DFT results

ordered In0.5Ga0.5N [#115] (-2% biaxial strain in the (001) plane) was studied in DFT (PBE), where its lattice constant a equals 3.312 Å and its lattice constant c equals 4.943 Å. Manganese at the titanium position in C54-TiSi2 (1 of 12 replaced) was studied in DFT (PBEsol), where its lattice constant a equals 4.726 Å, its lattice constant b equals 8.130 Å, its lattice constant c equals 8.470 Å, its mean distance from the doped site to its 10 nearest neighbours equals 2.605 Å and its change in volume per atom equals -1.655 %. Pt substituting for Fe in C15 ZrFe2 [Fd-3m] (1 in 16) was studied in DFT (PBEsol), where its lattice constant a equals 6.955 Å, its mean distance from the doped site to its 6 nearest neighbours equals 2.544 Å and its change in volume per atom equals 1.494 %. Ti3VO8 [#21] was studied in DFT (PBEsol), where its lattice constant a equals 5.319 Å, its lattice constant b equals 9.463 Å, its lattice constant c equals 5.321 Å, its density equals 3.999 g/cm³, its mean distance to the nearest neighbour equals 1.914 Å and its mean distance from Ti to its 6 nearest neighbours equals 1.948 Å. Manganese at the nickel position in Ni2SbTe2 [#194] (dopant: Mn, 25%) was studied in rev-vdW-DF2, where its lattice constant a equals 3.920 Å, its lattice constant c equals 16.10 Å, its mean distance from the doped site to its 7 nearest neighbours equals 2.700 Å and its change in volume per atom equals 2.732 %. TiSiO4 [#5] was studied in DFT (PBE), where its lattice constant a equals 5.620 Å, its lattice constant b equals 9.735 Å, its lattice constant c equals 9.128 Å and its β of the conventional cell equals 90.00 °. Within DFT (PBEsol), As substituting for Te in rock-salt SnTe [Fm-3m] (1 in 16) is found to have a lattice constant a of 6.247 Å, a mean distance from the doped site to its 6 nearest neighbours of 2.945 Å and a change in volume per atom of -2.119 %. Se substituting for As in K3As [P63/mmc] (1 in 6) was studied in DFT (PBEsol), where its lattice constant a equals 5.767 Å, its lattice constant c equals 10.28 Å, its mean distance from the doped site to its 11 nearest neighbours equals 3.629 Å and its change in volume per atom equals 1.378 %. Within r2SCAN meta-GGA, low kalsilite (KAlSiO4) is found to have a lattice constant a of 5.151 Å and a lattice constant c of 8.780 Å. As measured, it has a = 5.1, c = 8.7 Å (kalsilite). W2Mo2S7Se [#6] was studied in PBE+D3(BJ), where its lattice constant a equals 5.490 Å, its lattice constant b equals 3.170 Å and its lattice constant c equals 12.28 Å. CaGa [#63] was studied in DFT (PBEsol), where its lattice constant a equals 3.946 Å, its lattice constant b equals 11.47 Å and its lattice constant c equals 4.383 Å. Experiment gives it a = 4.193, b = 11.447, c = 4.385 Å (diffraction, on the paper's own axes). Within r2SCAN+D3(BJ), bromine at the sulfur position (site 1 of 4) in AlS [#186] (1 of 24 replaced) is found to have a lattice constant a of 3.555 Å, a lattice constant c of 31.82 Å, a mean distance from the doped site to its 3 nearest neighbours of 2.609 Å and a change in volume per atom of 0.220 %. Within DFT (PBE), aluminum at the silicon position in β-Si3N4 [#176] (1 of 12 replaced) is found to have a lattice constant a of 7.708 Å, a lattice constant c of 2.938 Å, a mean distance from the doped site to its 4 nearest neighbours of 1.842 Å and a change in volume per atom of 1.663 %. ordered AlP0.5As0.5 [#156] was studied in DFT (PBE), where its lattice constant a equals 3.963 Å and its lattice constant c equals 6.513 Å. Rubidium at the potassium position in antifluorite K2PtCl6 (1 of 8 replaced) was studied in DFT (PBEsol), where its lattice constant a equals 9.733 Å, its mean distance from the doped site to its 12 nearest neighbours equals 3.468 Å and its change in volume per atom equals 0.677 %. Aluminum at the indium position in AuAg9In2 [#123] (1 of 4 replaced) was studied in r2SCAN meta-GGA, where its lattice constant a equals 4.168 Å, its lattice constant c equals 12.26 Å, its mean distance from the doped site to its 12 nearest neighbours equals 2.894 Å and its change in volume per atom equals -1.582 %. ordered Mo0.5W0.5Si2 [#65] was studied in DFT (PBEsol), where its lattice constant a equals 4.522 Å, its lattice constant b equals 7.822 Å, its lattice constant c equals 4.524 Å, its density equals 8.139 g/cm³, its mean distance to the nearest neighbour equals 2.591 Å and its shortest distance between two atoms equals 2.583 Å. Within DFT (PBEsol), C1b MnAuSb (remark: not the ground state) is found to have a lattice constant a of 6.340 Å. In the lab, it shows a = 6.379 Å. Arsenic at the tin position (site 3 of 4) in ordered Si0.5Sn0.5 [#25] (dopant: As, 6.25%) was studied in DFT (PBE), where its lattice constant a equals 4.248 Å, its lattice constant b equals 4.296 Å, its lattice constant c equals 12.11 Å, its mean distance from the doped site to its 4 nearest neighbours equals 2.618 Å and its change in volume per atom equals -0.850 %. SnGeSeTe [#160] was studied in DFT (PBEsol), where its lattice constant a equals 4.174 Å, its lattice constant c equals 20.85 Å, its density equals 6.301 g/cm³, its mean distance to the nearest neighbour equals 2.852 Å and its shortest distance between two atoms equals 2.851 Å. ordered WSe1.75Te0.25 [#6] was studied in PBE+D3(BJ), where its lattice constant a equals 5.723 Å, its lattice constant b equals 3.308 Å and its lattice constant c equals 12.96 Å. Within PBE+D3(BJ), antimony at the sulfur position (site 1 of 2) in Sn3S2Se4 [#8] (1 of 6 replaced) is found to have a lattice constant a of 13.20 Å, a lattice constant b of 3.842 Å, a lattice constant c of 8.787 Å, a mean distance from the doped site to its 3 nearest neighbours of 2.926 Å and a change in volume per atom of -0.523 %. Within DFT (PBEsol), Be3ZnO4 [#38] is found to have a lattice constant a of 2.781 Å, a lattice constant b of 6.724 Å, a lattice constant c of 7.198 Å, a density of 3.859 g/cm³, a mean distance to the nearest neighbour of 1.660 Å and a shortest distance between two atoms of 1.587 Å. Lead at the copper position (site 1 of 2) in Cu2InGaSe4 [#82] (1 of 8 replaced) was studied in DFT (PBEsol), where its lattice constant a equals 5.771 Å, its lattice constant c equals 11.47 Å, its mean distance from the doped site to its 4 nearest neighbours equals 2.866 Å and its change in volume per atom equals 5.110 %. Within DFT (PBEsol), Ti2InN [#194] is found to have a lattice constant a of 3.053 Å and a lattice constant c of 13.90 Å. Experimentally, it has a = 3.077, c = 14.021 Å (powder, X-ray diffraction). Within PBE+D3(BJ), phosphorus at the selenium position (site 3 of 6) in BiSb3Se6 [#160] (dopant: P, 16.7%) is found to have a lattice constant a of 3.996 Å, a mean distance from the doped site to its 3 nearest neighbours of 2.711 Å and a change in volume per atom of -4.792 %. CuPt-ordered InAlP2 [R3m] was studied in DFT (PBE), where its lattice constant a equals 4.047 Å and its lattice constant c equals 19.86 Å. Within DFT (PBE), TiSnAs2Te2 [#44] is found to have a lattice constant a of 3.661 Å, a lattice constant b of 5.657 Å, a lattice constant c of 13.91 Å, a density of 6.591 g/cm³, a mean distance to the nearest neighbour of 2.816 Å and a shortest distance between two atoms of 2.688 Å. RuNbO4 [#65] was studied in r2SCAN meta-GGA, where its lattice constant a equals 6.507 Å, its lattice constant b equals 6.606 Å and its lattice constant c equals 3.126 Å. Within DFT (PBE), a sheet of Bi2Se2Te is found to have a lattice constant a of 4.269 Å, a lattice constant b of 7.392 Å, a mean distance to the nearest neighbour of 2.964 Å, a height between the outermost atoms of 7.299 Å and a mean distance from Bi to its 6 nearest neighbours of 3.077 Å. Within DFT (PBEsol), tin at the indium position in Zn3InGaO6 [#160] (1 of 4 replaced) is found to have a lattice constant a of 3.298 Å, a lattice constant c of 41.37 Å, a mean distance from the doped site to its 6 nearest neighbours of 2.121 Å and a change in volume per atom of 0.532 %. Tl3SbS3 [R3m] was studied in r2SCAN meta-GGA, where its lattice constant a equals 9.678 Å and its lattice constant c equals 7.514 Å. In the lab, it shows a = 9.519, c = 7.364 Å (diffraction).